## La2CoPtO6 (P21/c), neutral O vacancy (site 2 of 3), 40-atom cell
r²SCAN results
calculated largest gap near E_F: 1.254 eV
calculated E_gap (HOMO-LUMO): 1.254 eV

## BaSrSe₂O₆ (#148), point defect S(Se), 1 in 8
GGA-PBEsol results
calculated largest gap near E_F: 4.104 eV
calculated E_gap (HOMO-LUMO): 4.104 eV

## potassium chromium oxide (K₃CrO₈) (#121), point defect Ba(K) (12-fold site), 1 in 6
HSE results
calculated largest gap near E_F: 2.074 eV
calculated E_gap (HOMO-LUMO): 0.000 eV
total spin moment m_s of the cell: 3 Bohr magnetons
maximum spin magnetic moment on a single atom: 1.684 Bohr magnetons

## In4Al3Sb7 (Imm2)
TASK results
calculated largest gap near E_F: 1.286 eV
calculated E_gap (HOMO-LUMO): 1.286 eV

## scandium gallium aluminum nitride (ScGa₂AlN₄) (#65), point defect Ti(Ga), 1 in 8
r²SCAN results
calculated largest gap near E_F: 1.510 eV
calculated E_gap (HOMO-LUMO): 0.000 eV

## Cu3AsS4 (Pmn21), Te substituting for S (site 2 of 3), 1 in 16
HSE results
calculated largest gap near E_F: 0.997 eV
measured: undoped Cu3AsS4 (Pmn21): band gap 1.24 eV

## monoclinic CaGe₂O₅, point defect P(O) (site 1 of 3), 1 in 20
HSE results
calculated largest gap near E_F: 2.201 eV
calculated E_gap (HOMO-LUMO): 2.201 eV
total spin moment m_s of the cell: 1 Bohr magnetons
maximum spin magnetic moment on a single atom: 0.464 Bohr magnetons

## gillardite (H₆Cu₃NiO₆Cl₂)
r2SCAN50 results
calculated largest gap near E_F: 9.011 eV
calculated E_gap (HOMO-LUMO): 9.011 eV
maximum spin magnetic moment on a single atom: 1.835 Bohr magnetons

## silver bismuth chromium oxide (AgBiCr₂O₈) (#82), point defect W(Cr) (site 1 of 2), 1 in 8
HSE results
calculated largest gap near E_F: 2.535 eV
calculated E_gap (HOMO-LUMO): 2.535 eV

## MgGa₂GeN₄ (#121), point defect S(N), 5% S
HSE results
calculated largest gap near E_F: 3.129 eV
calculated E_gap (HOMO-LUMO): 0.000 eV

## SrH₂O₂ (#62), point defect Ca(Sr), 1 in 8
HSE results
calculated largest gap near E_F: 5.781 eV
calculated E_gap (HOMO-LUMO): 5.781 eV

## indium gallium aluminum phosphide (InGa₂AlP₄) (#111)
r²SCAN results
calculated largest gap near E_F: 1.784 eV
calculated E_gap (HOMO-LUMO): 1.784 eV